vdW-DF2 gives lanthanum molybdenum oxide (LaMoO$_{4}$) (C2/c, No. 15) a net magnetic moment μ of 0.17 μB/atom.
hybrid DFT (HSE06) gives neptunium bromide (NpBr$_{4}$) (I4$_{1}$/amd, No. 141) (under biaxial strain of +2.25% in the (100) plane) a max. atomic spin moment m$_{s}$ of 3.191 μ_B.
DFT (r2SCAN) predicts that La6GdSe8 (Fm-3m) (ε_biax = -1.2% in the (001) plane) has a net magnetic moment μ of 0.48 μB/atom.
SevenNet-l3i5 (machine-learned potential) gives scotlandite (PbSO$_{3}$) (applied [010]–[100] shear of +3.6%) an E$_{strained}$ − E$_{unstrained}$ of 0.481 meV atom⁻¹ and a shear stress component of 0.358 GPa.
evGW0@r2SCAN predicts that C16H4Cl4N4 (P-1) (+1% biaxial strain in the (010) plane, other dimensions held) has a theoretical smallest direct gap of 3.369 eV.
PET-OMat-S (machine-learned potential) predicts that rubidium cobalt fluoride (Rb$_{2}$CoF$_{4}$) (I4/mmm, No. 139) (+1% strain applied along the [110] axis) has an average volume per atom of 17.7 A^3/atom.
DFT (r2SCAN) predicts that ordered Ta$_{0.5}$Nb$_{0.5}$ (P4/mmm, No. 123) has a density of states within about 0.4 eV of the Fermi energy of 1.361 states/eV per atom and an energy relative to the ordered Fd$\bar{3}$m structure of 0.040 meV atom⁻¹.
DFT-PBEsol predicts that cesium scandium mercury fluoride (CsScHgF$_{6}$) (P312, No. 149) has an average volume per atom of 20.7 A^3/atom.
hybrid DFT (HSE06) gives In3GaAs2Sb2 (Pmm2) (remark: doubtful: it includes the strain energy of another functional's geometry) a formation enthalpy of -0.28 eV atom⁻¹.
DFT-PBEsol gives Pt2Ni3Si4 (P3m1) a density of states within about 0.2 eV of the Fermi energy of 0.472 states/eV per atom.
M08-HX predicts that BTe (Fmm2, No. 42) has a theoretical smallest direct gap of 5.341 eV.
DFT (LDA) predicts that ordered Ba$_{0.5}$Sr$_{0.5}$Cl$_{2}$ (P4/mmm, No. 123) (under biaxial strain of +1.6% in the (110) plane) has an average electron effective mass of 0.39 m0.
DFT (LDA) gives Hf$_{3}$S$_{5}$Se (Cm, No. 8) (remark: doubtful: it includes the strain energy of another functional's geometry) a formation enthalpy of -1.63 eV atom⁻¹.
MACE-MPA-0+D3(BJ) (machine-learned potential) gives calcium tin bismuth oxide (CaSnBi$_{2}$O$_{8}$) (Cmm2, No. 35) an average volume per atom of 14.1 A^3/atom.
DFT-PBEsol gives Sr$_{3}$Ta$_{2}$O$_{3}$S$_{4}$ (P6$_{3}$, No. 173) a theoretical E$_{g}$ of 0.00 eV.
DFT-PBEsol predicts that magnesium chromium fluoride (MgCrF$_{5}$) (C2/c, No. 15) (fixed MnCrF$_{5}$ cell) (remark: doubtful) has a hole eff. mass (directional harmonic avg.) of 4.877 m0.
r2SCAN+D3(BJ) gives C$_{16}$H$_{14}$IN$_{3}$Te$_{2}$ (P1, No. 1) an average volume per atom of 12.4 A^3/atom.
SOGGA gives Sn$_{3}$Br$_{2}$I$_{4}$ (P$\bar{3}$m1, No. 164) (under 4 GPa) a theoretical smallest direct gap of 1.132 eV.
DFT-PBEsol predicts that barium niobium oxide (BaNb$_{6}$O$_{16}$) (Amm2, No. 38) (remark: without LO-TO splitting) has a highest-frequency Γ mode without LO–TO splitting of 851 cm^-1.
optB88-vdW gives CdI2-type HfS$_{2}$ a Hill shear modulus of 28.05 GPa, a Hill-averaged Young's modulus of 68.49 GPa, a single-crystal elastic constant C11 of 144.8 GPa, a single-crystal elastic constant C12 of 28.57 GPa and a single-crystal elastic constant C13 of 10.60 GPa.
hybrid DFT (HSE06) gives Ti$_{2}$Sn intermetallic (P6$_{3}$/mmc, No. 194) (under biaxial strain of -2.4% in the (10$\bar{1}$0) plane) an E$_{strained}$ − E$_{unstrained}$ of 17.93 meV atom⁻¹ and an average in-plane normal stress (+ tensile, − compressive) of -7.019 GPa.
hybrid DFT (HSE06) gives AgCu$_{2}$PSe$_{4}$ (I$\bar{4}$2m, No. 121) an average volume per atom of 22.1 A^3/atom.
DFT (r2SCAN) predicts that B6NP5 (Pmm2) (-1.5% biaxial strain in the (001) plane) (remark: doubtful) has an average electron effective mass of 0.36 m0.
MACE-MPA-0 (machine-learned potential) gives Co$_{3}$PtNi$_{2}$ intermetallic (P3m1, No. 156) a Hill shear modulus of 103.0 GPa, a Hill-averaged Young's modulus of 264.5 GPa, a single-crystal elastic constant C11 of 374.9 GPa, a single-crystal elastic constant C12 of 142.6 GPa, a single-crystal elastic constant C13 of 112.1 GPa and a single-crystal elastic constant C33 of 359.8 GPa.
PET-OMat-S (machine-learned potential) gives MoNiCuAl intermetallic (P4mm, No. 99) (under biaxial strain of +1% in the (100) plane) an E$_{strained}$ − E$_{unstrained}$ of 1.619 meV atom⁻¹ and an average in-plane normal stress (+ tensile, − compressive) of 2.007 GPa.
DFT (r2SCAN) gives Cs2GeCl3Br (I4mm) (on the lattice of Cs2SnCl3Br) an average electron effective mass of 0.36 m0.
In the lab, Cu2ZnSnS4 (I-4) shows a volume of 20.02 Å³/atom (293 K, diffraction). MACE-MPA-0+D3(BJ) (machine-learned potential) gives copper zinc tin sulfide (Cu$_{2}$ZnSnS$_{4}$) (I$\bar{4}$, No. 82) an average volume per atom of 19.5 A^3/atom.
SG4 gives zirconium niobium gallium carbide (ZrNbGaC) (P$\bar{6}$m2, No. 187) (33% unlike-species pairs, P$\bar{6}$m2 ordering) a density of states within about 0.4 eV of the Fermi energy of 0.361 states/eV per atom.
optPBE-vdW gives barium palladium gold antimonide (Ba$_{2}$Pd$_{4}$AuSb$_{3}$) (P$\bar{4}$m2, No. 115) a formation enthalpy of -0.75 eV atom⁻¹.
SCAN predicts that AuAg intermetallic (Pm$\bar{3}$m, No. 221) has a density of states within about 0.2 eV of the Fermi energy of 0.276 states/eV per atom and a relative energy E$_{rel}$ (reference: I41/amd structure) of 53.59 meV atom⁻¹.
DFT-PBEsol gives MnNi7 (Fm-3m) (at 8 GPa) a density of states within about 0.2 eV of the Fermi energy of 1.256 states/eV per atom, a spin polarization near the Fermi level of -49.52 % and a max. atomic spin moment m$_{s}$ of 3.068 μ_B.
Measurements on NaH6PO6 (P212121) find a volume of 9.77 Å³/atom (diffraction). SevenNet-0 (machine-learned potential) gives NaH$_{6}$PO$_{6}$ (P2$_{1}$2$_{1}$2$_{1}$, No. 19) an average volume per atom of 9.9 A^3/atom.